| Compound | Symmetry | Theory | Remark | Formation energy [eV per atom] | expt. |
|---|---|---|---|---|---|
| β′-MoO$_{3}$ | - | r2SCAN+rVV10 | - | -2.09 | MoO3 (Pnma): formation enthalpy = -745.3 kJ/mol (298 K, Kubaschewski thermochemical tables) |
| tetragonal SnY$_{4}$SiS$_{2}$ | I$\bar{4}$m2, no. 119 | vdW-DF | - | -1.49 | - |
| orthorhombic V$_{2}$TaGe$_{6}$ | C222, no. 21 | HSE06 | doubtful: it includes the strain energy of another functional's geometry | -0.20 | - |
| rhombohedral GaIn$_{2}$Sc$_{2}$N$_{5}$ | R3m, no. 160 | PET-OMat-S+D3(BJ) (machine-learned potential) | - | -0.81 | - |
| orthorhombic YB$_{2}$C | Pbam, no. 55 | PET-OMat-S (machine-learned potential) | - | -0.58 | - |
| monoclinic Ga$_{3}$NPSb | Cm, no. 8 | PBEsol | - | -0.15 | - |
| hexagonal Co$_{3}$RuLa$_{2}$ | P6$_{3}$/mmc, no. 194 | PET-OMat-S (machine-learned potential) | - | -0.04 | - |
| tetragonal Cd$_{2}$SrBaCs$_{4}$As$_{4}$ | I$\bar{4}$2m, no. 121 | PET-OMAD-S+D3(BJ) (machine-learned potential) | - | -0.63 | - |
| Sc8C2O | C2/m | LDA | doubtful: it includes the strain energy of another functional's geometry | -0.84 | - |
| tetragonal Al$_{4}$AuCuSc$_{6}$ | I4/mmm, no. 139 | LDA | doubtful: it includes the strain energy of another functional's geometry | -0.49 | - |
| monoclinic Pd$_{4}$Zr$_{3}$HfGe$_{4}$ | Cm, no. 8 | PET-OMAD-S (machine-learned potential) | - | -0.87 | - |
| trigonal Cu$_{2}$CaSrP$_{2}$ | P$\bar{3}$m1, no. 164 | PET-MAD-S 1.6 (machine-learned potential) | - | -0.98 | - |
| orthorhombic Ni$_{2}$Sc$_{3}$Mg$_{2}$ | Cmmm, no. 65 | PBEsol | - | -0.26 | - |
| CaPdPtGe2 | I-4m2 | r2SCAN+SOC | - | -0.76 | - |
| tetragonal InPtRhHf | I$\bar{4}$m2, no. 119 | MACE-MPA-0 (machine-learned potential) | - | -0.80 | - |
| monoclinic Au$_{5}$Pd$_{5}$Mg$_{2}$ | C2/m, no. 12 | vdW-DF-C09 | doubtful: it includes the strain energy of another functional's geometry | -0.36 | - |
| Ge3N4 | P31c | optPBE-vdW | doubtful: it includes the strain energy of another functional's geometry | -0.08 | Ge3N4 (phase not stated): formation enthalpy = -65.3 kJ/mol (298 K) |
| Ir2CuAl4 | R-3m | MACE-MPA-0 (machine-learned potential) | - | -0.69 | - |
| orthorhombic BiTlRbCs | Imm2, no. 44 | PBEsol | - | -0.30 | - |
| monoclinic Sr$_{2}$O$_{5}$I | C2, no. 5 | r2SCAN | doubtful | -1.88 | - |
| tetragonal IrY$_{2}$Si$_{2}$ | P4/mbm, no. 127 | SevenNet-0 (machine-learned potential) | - | -0.93 | - |
| orthorhombic Ag$_{2}$Sr$_{2}$TeSBr$_{2}$ | Imma, no. 74 | r2SCAN | - | -1.41 | - |
| monoclinic Ga$_{3}$In$_{5}$Se$_{5}$S$_{3}$ | Cm, no. 8 | LDA | doubtful: it includes the strain energy of another functional's geometry | -0.53 | - |
| Ge3Si5 | I-42m | r2SCAN | - | 0.01 | - |